Computed values

Compound & Space group & Method & Cell volume per atom [Å³ per atom] & experimental value \\
\hline
MgCr$_{4}$S$_{8}$ & R3m & r2SCAN meta-GGA & 18.3 & - \\
Ti$_{4}$Ni$_{4}$Ge$_{7}$ & I4/mmm & r2SCAN meta-GGA & 14.0 & - \\
V$_{6}$MnSi & Pm$\bar{3}$ & r2SCAN meta-GGA & 12.8 & - \\
Ti$_{2}$CO & R3m & r2SCAN meta-GGA & 10.0 & - \\
Sc$_{5}$Ga$_{3}$ & P6$_{3}$/mcm & r2SCAN meta-GGA & 21.0 & - \\
Cs$_{2}$RbPb$_{2}$I$_{7}$ & I4/mmm & r²SCAN+rVV10 & 50.6 & - \\
Cu$_{5}$AgAl$_{2}$ & Pbam & r2SCAN meta-GGA & 12.9 & - \\
ordered ScAs$_{0.5}$P$_{0.5}$ & P4/mmm & r2SCAN meta-GGA & 19.7 & - \\
YNiRuGa2 & I-4m2 & r2SCAN meta-GGA & 17.0 & - \\
Ca$_{2}$IrGa$_{3}$ & R$\bar{3}$m & r2SCAN meta-GGA & 18.7 & - \\
Rb$_{3}$Ba$_{2}$NpO$_{6}$ & C2/m & r2SCAN meta-GGA & 20.4 & - \\
NiTcO$_{2}$ & C2/m & r²SCAN+U & 11.1 & - \\
C$_{4}$H$_{2}$Cl$_{2}$O$_{3}$ & P$\bar{1}$ & r²SCAN+rVV10 & 12.9 & - \\
C$_{18}$H$_{22}$N$_{2}$O$_{6}$ & C2 & r²SCAN+rVV10 & 9.0 & volume = 9.40 Å³/atom (120 K, diffraction) \\
C$_{16}$H$_{18}$O$_{4}$ & P2$_{1}$/c & r²SCAN+rVV10 & 8.6 & - \\
La$_{6}$RuRhIn$_{2}$ & R$\bar{3}$ & r2SCAN meta-GGA & 32.6 & - \\
CaRh$_{2}$Al$_{3}$ & Cmcm & r2SCAN meta-GGA & 18.1 & - \\
PbGaTaO$_{5}$ & C2/c & r2SCAN meta-GGA & 13.9 & - \\
Na$_{2}$TcI$_{8}$ & C2/m & r²SCAN+rVV10 & 42.5 & - \\
La2Pd8As & Amm2 & r2SCAN meta-GGA & 18.9 & - \\
Rh2FeSb & I4/mmm & r2SCAN meta-GGA & 14.9 & - \\
BaAgAuSb$_{2}$ & I$\bar{4}$m2 & r²SCAN+rVV10 & 26.9 & - \\
Rb$_{3}$AcPu$_{2}$S$_{6}$ & C2/m & r²SCAN+rVV10 & 29.8 & - \\
Sr4UN4 & C2/m & r²SCAN+rVV10 & 22.6 & - \\
Sr$_{2}$MgS$_{3}$ & Pnma & r2SCAN meta-GGA & 24.6 & - \\
A15 V$_{3}$Al & - & r2SCAN meta-GGA & 14.2 & - \\
BaIr$_{4}$In$_{2}$Ge$_{4}$ & I$\bar{4}$2m & r2SCAN meta-GGA & 19.6 & - \\
CuRuLa$_{2}$C & P4/mmm & r2SCAN meta-GGA & 21.7 & - \\
Cs$_{2}$RbAl$_{3}$F$_{12}$ & R$\bar{3}$m & r2SCAN meta-GGA & 15.3 & - \\
Y7Zn & P4/mmm & r2SCAN meta-GGA & 30.8 & - \\
K$_{2}$YScS$_{4}$ & P2/m & r2SCAN meta-GGA & 24.5 & - \\
Zr$_{3}$Rh$_{4}$Si$_{4}$ & Immm & r2SCAN meta-GGA & 15.6 & - \\